First-principles data

With r²SCAN0, we obtain for Cu2MgSiS4 in Pmn21 (on the r2SCAN structure) a calculated Eg (direct) of 4.06 eV. Experimentally, it has a band gap of 3.2 eV (powder, UV/Vis/NIR diffuse reflectance). With r2SCAN meta-GGA, we obtain for Ba2ZnV2O8 in P21/c, #14 a calculated Eg (direct) of 3.92 eV. With r²SCAN0, we obtain for antimony pentoxide in C2/c, #15 a calculated Eg (direct) of 3.85 eV. With G0W0 from r²SCAN, we obtain for Tl2CdSnSe4 in I-42m, #121 (on the r2SCAN+rVV10 structure) a calculated Eg (direct) of 1.58 eV. As measured, it has a band gap of 1.39 eV (optical). Calculations on CaTa4O11 in P6322 (on the r2SCAN structure) with DD-r²SCANH with spin-orbit coupling yield a calculated Eg (direct) of 5.82 eV. In the lab, CaTa4O11 (P6322) shows a band gap of 4.5 eV (optical transmission). Calculations on K2CuGa3Se6 in C2/c, #15 with HSE06 hybrid DFT yield a calculated Eg (direct) of 2.30 eV. Calculations on GdCd4O(BO3)3 in Cm (on the r2SCAN structure) with HSE06 hybrid DFT yield a calculated Eg (direct) of 3.78 eV. Calculations on SrMn2As2 in P-3m1, #164 with B3LYP yield a calculated Eg (direct) of 2.20 eV. Calculations on Hg3AsS4Br in P63mc, #186 (on the r2SCAN structure) with GLLB-SC yield a calculated Eg (direct) of 2.81 eV. With B3LYP, we obtain for cesium lithium sulfate in Pnma, #62 a calculated Eg (direct) of 7.11 eV. Calculations on tetragonal perovskite barium titanate with DFT-LDA yield a calculated Eg (direct) of 2.09 eV. Measurements on it find a smallest direct gap of 3.05 eV (tetragonal, single crystal, 298 K, from k^2 extrapolation, optical absorption edge). Calculations on Cs2Hg3I8 in Cm, #8 (on the r2SCAN+rVV10 structure) with r²SCANh yield a calculated Eg (direct) of 2.62 eV. With evGW0, we obtain for Tl2Hg3Se4 in C2/c, #15 (on the r2SCAN+rVV10 structure) a calculated Eg (direct) of 2.09 eV. Experimentally, it has an optical gap of 1.57 eV (at an unstated temperature). With r²SCANh, we obtain for NaCl-type lithium iodide a calculated Eg (direct) of 5.67 eV. In experiments on LiI (Fm-3m), the band gap is 6.1 eV (NaCl structure). With DD-r²SCANH with spin-orbit coupling, we obtain for orthorhombic palladium disulfide (on the r2SCAN structure) a calculated Eg (direct) of 1.75 eV. With HSE06 with spin-orbit coupling, we obtain for palladium(II) selenide in P42/mbc, #135 (on the r2SCAN structure) a calculated Eg (direct) of 0.99 eV. With PBE0, we obtain for half-Heusler zirconium nickel tin in F-43m, #216 a calculated Eg (direct) of 1.84 eV. Experiment gives it a smallest direct gap of 1.0 eV (half-Heusler, single crystal, optical reflectivity with Kramers-Kronig analysis). Calculations on rutile-type cobalt(II) fluoride with optB86b-vdW yield a calculated Eg (direct) of 0.49 eV. Calculations on PbFCl-type bismuth oxybromide (on the r2SCAN+rVV10 structure) with HISS yield a calculated Eg (direct) of 3.76 eV. Measurements on it find a smallest direct gap of 3.0 eV (293 K, optical absorption). With revTPSS, we obtain for Ba4B11O20F in Cmc21 a calculated Eg (direct) of 5.31 eV. With r²SCANh, we obtain for BiSbTeSe2 in R3m, #160 a calculated Eg (direct) of 1.04 eV. As measured, BiSbTeSe2 (alloy, R-3m) has a band gap of 0.26 eV (5 K, onset of infrared transmittance). Calculations on Na2CdSnS4 in C2 with HSE06 hybrid DFT yield a calculated Eg (direct) of 3.08 eV. With G0W0 from r²SCAN, we obtain for LiSrBO3 in P21/c, #14 (on the r2SCAN structure) a calculated Eg (direct) of 7.80 eV. With HSE06+D3, we obtain for tetradymite-type Sb2Te2Se a calculated Eg (direct) of 0.30 eV. Measurements on it find a band gap of 0.34 eV (296 K, optical transmission).